How well do first-principles methods describe Na2VO2(PO4) (P21/c)?

Volume
- calculated, r²SCAN: 13.48 Å³/atom
- measured: 13.57 Å³/atom (296 K, diffraction)